DFT results

Calculations on Pd3Pt2NiGe3 [Pm] with MACE-MPA-0 (machine-learned potential) (remark: without LO-TO splitting) yield an ω_max(Γ) of 244 cm^-1.
Calculations on SiGe [Pmma] (+2.4% biaxial strain in the (100) plane, other dimensions held) with GFN1-xTB (tight binding) (remark: without LO-TO splitting) yield an ω_max(Γ) of 398 cm^-1. In the lab, Si0.5Ge0.5 (diamond-type random alloy, Fd-3m) shows a highest zone-centre phonon of 490 cm⁻¹ (film, 300 K, Raman scattering).
With PET-OMat-S (machine-learned potential), we obtain for Li4CoF7 [F-43m] (remark: without LO-TO splitting) an ω_max(Γ) of 679 cm^-1.
With EAM (force field), we obtain for CoMg2 [P-3m1] (remark: without LO-TO splitting) an ω_max(Γ) of 265 cm^-1.
With MACE-MPA-0+D3(BJ) (machine-learned potential), we obtain for CuAu-ordered AgInSe2 (remark: without LO-TO splitting) an ω_max(Γ) of 198 cm^-1. Experiment gives AgInSe2 (I-42d) a highest zone-centre phonon of 219 cm⁻¹ (single crystal, polarised far-infrared reflectivity at room temperature).
With MACE-MPA-0 (machine-learned potential), we obtain for C15 ZrV2 [Fd-3m] (-2.4% isotropic strain within the (001) plane) (remark: without LO-TO splitting) an ω_max(Γ) of 149 cm^-1.
Calculations on Al2O3 [R-3] (-3% isotropic strain within the (0001) plane) with PBE (remark: without LO-TO splitting) yield an ω_max(Γ) of 760 cm^-1. In experiments on unstrained Al2O3 (corundum, R-3c), the highest zone-centre phonon is 751 cm⁻¹ (ceramic, Raman backscattering).
With PBE, we obtain for Zn2SSe [P3m1] (remark: without LO-TO splitting) an ω_max(Γ) of 285 cm^-1.
Calculations on Cd6S3SeTe2 [P3m1] with PET-MAD-S 1.6 (machine-learned potential) (remark: without LO-TO splitting) yield an ω_max(Γ) of 289 cm^-1.
Calculations on Y2GaAlN4 [P2/m] with PBEsol (remark: without LO-TO splitting) yield an ω_max(Γ) of 609 cm^-1.
Calculations on rock-salt NaCl [Fm-3m] (on the lattice of AgCl) with PBE+SOC (remark: without LO-TO splitting) yield an ω_max(Γ) of 180 cm^-1. As measured, NaCl (Fm-3m) has a highest zone-centre phonon of 164 cm⁻¹ (film, far-infrared transmission).
With PET-MAD-S 1.6 (machine-learned potential), we obtain for HfSi3C2Ge2 [P3m1] (remark: without LO-TO splitting) an ω_max(Γ) of 839 cm^-1.